At the r2SCAN level, Al7CoCu6 (space group P2/m) (-0.75% biaxial strain in the (001) plane) (remark: doubtful: the k-mesh, or the interpolation on it, may be too coarse) shows a density of states within about 0.4 eV of the Fermi level of 0.232 states/eV per atom.
According to r2SCAN, Ge3Mn5 (space group I4/mcm) has a density of states within about 0.4 eV of the Fermi level of 0.586 states/eV per atom, a spin polarisation near the Fermi level of -30.47 % and a largest spin moment on one atom of 3.329 μB. When Ge3Mn5 (hexagonal Mn5Si3-type (D8_8), P63/mcm) is measured, the ordered moment is 2.35 μB (powder, for Mn, 50 K, vibrating sample magnetometry).
According to r²SCAN-L, Rb2MnFeC6N6 (space group Fm-3m) (+1% uniaxial strain along [111], other dimensions held) has a density of states within about 0.4 eV of the Fermi level of 0.257 states/eV per atom, a spin polarisation near the Fermi level of -99.12 % and a largest spin moment on one atom of 0.939 μB.
According to r2SCAN, tungsten dioxide (space group Pbcn) (on the lattice of TiO2) has a density of states within about 0.4 eV of the Fermi level of 0.284 states/eV per atom.
At the optB88-vdW level, P2Sc3Sn (space group P63/mmc) shows a density of states within about 0.4 eV of the Fermi level of 0.291 states/eV per atom.
At the PBEsol level, AgAu3Pd4Ta4 (space group C2) (on the lattice of V4Pd4AgAu3) shows a density of states within about 0.4 eV of the Fermi level of 0.424 states/eV per atom.
At the r2SCAN level, AlCr (space group Pm-3m) shows a density of states within about 0.4 eV of the Fermi level of 0.447 states/eV per atom, a shear modulus (Hill average) of 68.49 GPa, a Young's modulus (Hill average) of 169.6 GPa, a largest spin moment on one atom of 3.592 μB and a Poisson's ratio (Hill average) of 0.238.
At the PBEsol level, Co2PdNi9 (space group P4/mmm) shows a density of states within about 0.4 eV of the Fermi level of 1.320 states/eV per atom, a spin polarisation near the Fermi level of -71.46 % and a largest spin moment on one atom of 1.847 μB.
According to LDA, Hf2Sn3Te10 (space group P-3m1) has a density of states within about 0.4 eV of the Fermi level of 0.415 states/eV per atom.
According to PBEsol, Ta4Cr3C7 (space group R3) (spins parallel) has a density of states within about 0.4 eV of the Fermi level of 0.509 states/eV per atom, a spin polarisation near the Fermi level of 25.82 % and a largest spin moment on one atom of 1.664 μB.
According to r2SCAN, LaIr2In9 (space group P6/mmm) has a density of states within about 0.4 eV of the Fermi level of 0.412 states/eV per atom.
At the PBEsol level, Ba3Mn2O6Sr (space group C2) (on the lattice of Ba3SrCu2O6) shows a density of states within about 0.4 eV of the Fermi level of 0.164 states/eV per atom, a spin polarisation near the Fermi level of -24.24 % and a largest spin moment on one atom of 3.264 μB.
At the r2SCAN level, CuFe5Se8 (space group F-43m) (remark: doubtful: the cell isn't fully relaxed) shows a density of states within about 0.4 eV of the Fermi level of 0.821 states/eV per atom, a spin polarisation near the Fermi level of -14.18 % and a largest spin moment on one atom of 3.463 μB.
At the r2SCAN level, Al7Mo6 (space group R-3m) (-2% uniaxial strain along [0001]) shows a density of states within about 0.4 eV of the Fermi level of 0.521 states/eV per atom, an energy relative to the unstrained cell of 6.426 meV/atom and a uniaxial stress, positive in tension of -6.964 GPa.
According to MS0, Hf2Ni2Si6TiW (space group Cm) (remark: doubtful: the average over energy may be far from the value at the Fermi level itself, and can even change the other way) has a density of states within about 0.4 eV of the Fermi level of 0.519 states/eV per atom.
At the BLYP level, ZrTaCSn (space group P63mc) shows a density of states within about 0.4 eV of the Fermi level of 0.476 states/eV per atom.
At the PBEsol level, Ir3MnNb2 (space group Cmmm) (spins 120° spiral) shows a density of states within about 0.4 eV of the Fermi level of 0.691 states/eV per atom, a largest spin moment on one atom of 0.854 μB and an energy relative to the parallel start of 31.97 meV per Mn atom.
According to WC, In7Pd3 (space group Im-3m) (remark: doubtful) has a density of states within about 0.4 eV of the Fermi level of 0.292 states/eV per atom.
At the vdW-DF2 level, AgCuSnTe3 (space group P21/m) shows a density of states within about 0.4 eV of the Fermi level of 0.449 states/eV per atom.
At the PBEsol level, MnPd4Pt (space group C2/m) (+3% biaxial strain in the (001) plane, other dimensions held) shows a density of states within about 0.4 eV of the Fermi level of 1.146 states/eV per atom, a largest spin moment on one atom of 4.025 μB, an energy relative to the unstrained cell of 34.40 meV/atom and a mean in-plane stress, positive in tension of 11.48 GPa.
According to r2SCAN, Au3Ni5Sn4Zr4 (space group P-43m) (remark: doubtful) has a density of states within about 0.4 eV of the Fermi level of 0.354 states/eV per atom.
According to BLYP, Zr2TiV6Mn3 (space group Immm) (-0.5% uniaxial strain along [001]) has a density of states within about 0.4 eV of the Fermi level of 1.062 states/eV per atom.
According to r2SCAN, IrRu2Ti3 (space group I4/mmm) (+2.4% biaxial strain in the (001) plane) has a density of states within about 0.4 eV of the Fermi level of 0.860 states/eV per atom, an energy relative to the unstrained cell of 18.93 meV/atom and a mean in-plane stress, positive in tension of 8.999 GPa.
At the MS-B86bl level, Ni3Pt5 (space group Cmmm) (no spin) shows a density of states within about 0.4 eV of the Fermi level of 1.652 states/eV per atom.
At the WC level, BaO6Sb4 (space group P4/mmm) shows a density of states within about 0.4 eV of the Fermi level of 0.144 states/eV per atom.
At the r2SCAN level, Nb3Ta10 (space group P-1) (at 3 GPa) shows a density of states within about 0.4 eV of the Fermi level of 1.261 states/eV per atom.
According to HSE06, Co2GaSc3 (space group P4/mmm) (spins ferromagnetic) has a density of states within about 0.4 eV of the Fermi level of 0.284 states/eV per atom, a spin polarisation near the Fermi level of 24.13 % and a largest spin moment on one atom of 1.528 μB.
At the HISS level, Co4Fe8Ge3Pb (space group P-43m) shows a density of states within about 0.4 eV of the Fermi level of 0.284 states/eV per atom, a spin polarisation near the Fermi level of -34.95 % and a largest spin moment on one atom of 3.284 μB.
According to r2SCAN, Cr2Cu3Ge (space group P63/mmc) (remark: not the ground state) has a density of states within about 0.4 eV of the Fermi level of 0.489 states/eV per atom, a spin polarisation near the Fermi level of 25.66 % and a largest spin moment on one atom of 3.869 μB.
At the MS-B86bl level, Hf2TaNbCr8 (space group P-4m2) shows a density of states within about 0.4 eV of the Fermi level of 0.692 states/eV per atom.
At the rev-vdW-DF2 level, S6TaTe2W3 (space group Imm2) shows a density of states within about 0.4 eV of the Fermi level of 0.317 states/eV per atom.
At the LDA level, AlCo2Si (space group Fm-3m) (no spin) shows a density of states within about 0.4 eV of the Fermi level of 0.744 states/eV per atom and an energy relative to the ferromagnetic start of 14.60 meV per Co atom.